Benchmark for C36H44 (P-1)

Volume. Calculations give 7.96 Å³/atom with r2SCAN+rVV10. Measurements give 8.29 Å³/atom (100 K, diffraction).